{"compound": "24R-silicon carbide", "system": "at 16 GPa", "experiment": "SiC (24-layer polytype, R3m) at ambient pressure: volume = 10.37 Å³/atom (diffraction)", "method": "PET-OMat-S+D3(BJ) (machine-learned potential)", "V/N [Å3/atom]": 9.6}
{"compound": "InGa7Se7S", "space_group": "P3m1", "method": "PBE+D3(BJ)", "V/N [Å3/atom]": 24.7}
{"compound": "CdZnW2O8", "space_group": "P2", "method": "DFT (PBE)", "V/N [Å3/atom]": 12.3}
{"compound": "AsSb3Se2Te4", "space_group": "R3m", "method": "PBE+D3(BJ)", "V/N [Å3/atom]": 28.3}